With DFT (PBEsol), we obtain for chalcopyrite copper aluminum diselenide (I$\bar{4}$2d, tetragonal) a unit-cell parameter a of 5.562 Å, a c-axis length of 11.04 Å, a ρ of 4.835 g/cm^3, an average nearest-neighbor distance of 2.398 Å and a shortest interatomic distance d$_{min}$ of 2.394 Å. Experimentally, it has a = 5.607 Å and a density of 4.7 g/cm³ (chalcopyrite).
Calculations on the (11$\bar{2}$0) surface of CGeSi$_{2}$ (P3m1, trigonal) (3.5 Å thick film) with PET-MAD-S 1.6 (machine-learned potential) yield a surface formation energy of 0.50 J/m^2.
Calculations on neutral V$_{\mathrm{Si}}$ in beta-silicon nitride (28-atom supercell) with DFT (PBEsol) yield a mean outward relaxation of the nearest neighbours around the defect of 0.106 Å and a maximum host-atom displacement Δr$_{max}$ of 0.155 Å.
With DFT (PBEsol), we obtain for Co$_{3}$PdSi$_{4}$TiV$_{3}$ (Pm, monoclinic) a ρ of 6.668 g/cm^3, an average nearest-neighbor distance of 2.333 Å, a unit-cell parameter a of 6.003 Å, a b of 3.567 Å, a c-axis length of 6.937 Å and a lattice parameter β (conventional cell) of 91.16 degrees.
With LAK, we obtain for P substituting for As in ThCr2Si2-type BaRh2As2 (I4/mmm) (1 in 10) (remark: doubtful: it includes the strain energy of another functional's geometry) a substitutional energy of -0.36 eV.
With DFT (PBEsol), we obtain for Ag$_{3}$C$_{2}$LiO$_{6}$ (P1, triclinic) a mean bond length at the Li site for 3-fold coordination of 2.028 Å.
With DFT (PBEsol), we obtain for the (100) surface of GeSc2Te4 (I-4m2) (8.7 Å film) an electron affinity χ of 4.21 eV.
With PBE+D3(BJ), we obtain for the (001) surface of Mg$_{3}$O$_{5}$Zn$_{2}$ (Immm, orthorhombic) (7.5 Å thick film) an ionization potential (IP) of 4.06 eV.
Calculations on C$_{\mathrm{N}}$ (site 1 of 3) in Hf$_{2}$N$_{5}$Zr$_{3}$ (C2/m, monoclinic) (C doping level: 20%) with DFT (PBE) yield a unit-cell parameter a of 10.80 Å, a b of 3.247 Å, a c-axis length of 7.963 Å, a mean dopant-site bond length (CN = 6) of 2.278 Å and a relative variation of the volume per atom of 1.605 %.
With WC, we obtain for a (110)-cut slab of FeNi (≈10-Å-thick layer) a WF of 4.43 eV.
With r2SCAN meta-GGA, we obtain for AlAs$_{6}$GaIn$_{4}$ (Cm, monoclinic) a volume per atom of 26.4 Å^3/atom.
Calculations on a sheet of CoI2 with DFT (PBE) yield a net magnetic moment μ of 0.98 μB per atom.
Calculations on neutral V$_{\mathrm{N}}$ (site 3 of 4) in C$_{2}$N$_{4}$Nb$_{3}$Ta$_{3}$ (Cm, monoclinic) (36-atom supercell, referenced to the pure elements) with DFT (PBEsol) yield a formation energy of 2.83 eV.
With HSE06 hybrid DFT, we obtain for AlN$_{3}$Sc$_{2}$ (C2/m, monoclinic) a calculated widest band gap in the vicinity of the Fermi level of 1.484 eV and a calculated ε(lowest unoccupied) − ε(highest occupied) of 1.484 eV.
Calculations on Ag$_{2}$As$_{2}$Sr (I4/mmm, tetragonal) with r2SCAN meta-GGA yield a calculated band gap of 0.00 eV.
Calculations on neutral V$_{\mathrm{S}}$ (next to 1 Li and 3 Zr) in CuLiS$_{8}$Zr$_{4}$ (I$\bar{4}$m2, tetragonal) (28-atom supercell, referenced to the pure elements) with r2SCAN meta-GGA (remark: doubtful: it includes the strain energy of another functional's geometry) yield a formation energy of 4.16 eV.
With DFT (PBEsol), we obtain for a neutral Si vacancy (site 1 of 6) in ZrTi3Si8 (Cm) (24-atom cell) a density of electronic states g(E) within roughly 0.4 eV on either side of the Fermi level of 0.337 states/eV per atom.
Calculations on a neutral Li interstitial in BaZnPF (P4/nmm) (32-atom cell, from the pure elements) with SCAN (remark: doubtful: it includes the strain energy of another functional's geometry) yield a formation energy of 0.09 eV.
With PBE+D3, we obtain for Te substituting for I (next to 2 Cd) in CdHgI4 (P-4m2) (25% Te) (remark: doubtful) a calculated widest band gap in the vicinity of the Fermi level of 0.560 eV.
With vdW-DF-cx, we obtain for Sn$_{\mathrm{Ga}}$ (next to 1 As, 1 P and 2 Sb) in Al$_{4}$As$_{2}$Ga$_{2}$PSb$_{3}$ (Pm, monoclinic) (substitution level 1/4) a calculated widest band gap in the vicinity of the Fermi level of 0.208 eV and a calculated ε(lowest unoccupied) − ε(highest occupied) of 0.000 eV.
Calculations on the (0001) surface of A-type Lu2O3 (P-3m1) (17.3 Å film) with r2SCAN meta-GGA (remark: doubtful: it includes the strain energy of another functional's geometry) yield a surface formation energy of 1.00 J/m^2.
Calculations on neutral V$_{\mathrm{N}}$ (site 2 of 3) in Hf$_{3}$N$_{5}$Zr$_{2}$ (R$\bar{3}$m, rhombohedral) (30-atom supercell, referenced to the pure elements) with DFT (PBE) yield a formation energy of 3.03 eV.
Calculations on Cl$_{\mathrm{Se}}$ (site 1 of 3) in a sheet of HfSSe (substitution level 1/9) with DFT-LDA yield a substitutional energy of -1.03 eV.
Calculations on a neutral Mg-on-Ti antisite in a sheet of MgTiO3 (30-atom cell) with HSE06 hybrid DFT yield a calculated widest band gap in the vicinity of the Fermi level of 3.237 eV, a calculated ε(lowest unoccupied) − ε(highest occupied) of 0.172 eV, a total magnetic moment per cell of 2 Bohr magnetons and a highest spin magnetic moment among all atomic sites of 0.313 Bohr magnetons.
Calculations on Bi$_{\mathrm{Se}}$ (site 1 of 3) in As$_{2}$Sb$_{2}$Se$_{3}$Te$_{3}$ (Cm, monoclinic) (substitution level 1/9) with PBE+D3(BJ) yield a substitutional energy of 1.47 eV.
Calculations on neutral V$_{\mathrm{K}}$ in KO$_{3}$Pd$_{2}$ (R$\bar{3}$m, rhombohedral) (24-atom supercell, referenced to the pure elements) with r2SCAN meta-GGA yield a formation energy of 3.11 eV.
With DFT (PBEsol), we obtain for the (001) surface of cadmium (I4/mmm, tetragonal) (10.1 Å thick film) (remark: doubtful) a density of electronic states g(E) within roughly 0.2 eV on either side of the Fermi level of 0.490 states/eV per atom.
Calculations on Li$_{\mathrm{Mg}}$ (site 2 of 2) in HgMg$_{2}$Te$_{5}$Zn$_{2}$ (Cm, monoclinic) (substitution level 1/6) with DFT (PBE) yield a unit-cell parameter a of 7.812 Å, a b of 4.515 Å, a c-axis length of 18.67 Å, a mean dopant-site bond length (CN = 4) of 2.711 Å and a relative variation of the volume per atom of -1.089 %.
Calculations on the (111) surface of Cu2O (Pn-3m) (5.0 Å film) with HSE06 hybrid DFT yield an ionization potential (IP) of 6.09 eV. Experiment gives it an ionisation energy of 5.62 eV (cuprite, simple cubic, (111) face, 300 K, photoemission with 6 eV laser light).
Calculations on neutral Ga$_{\mathrm{B}}$ in BGaP$_{2}$ (R3m, rhombohedral) (28-atom supercell) with DFT (PBEsol) yield a mean outward relaxation of the nearest neighbours around the defect of 0.263 Å and a maximum host-atom displacement Δr$_{max}$ of 0.284 Å.
Calculations on the (11$\bar{2}$0) surface of C$_{2}$InV (R3m, rhombohedral) (8.5 Å thick film) with DFT (PBEsol) yield a surface formation energy of 1.68 J/m^2.
With LAK, we obtain for the (001) surface of B1 barium oxide (16.8 Å thick film) a calculated band gap of 2.38 eV. Experimentally, bulk BaO (NaCl structure, Fm-3m) has a band gap of 3.98 eV (2 K, direct, at X).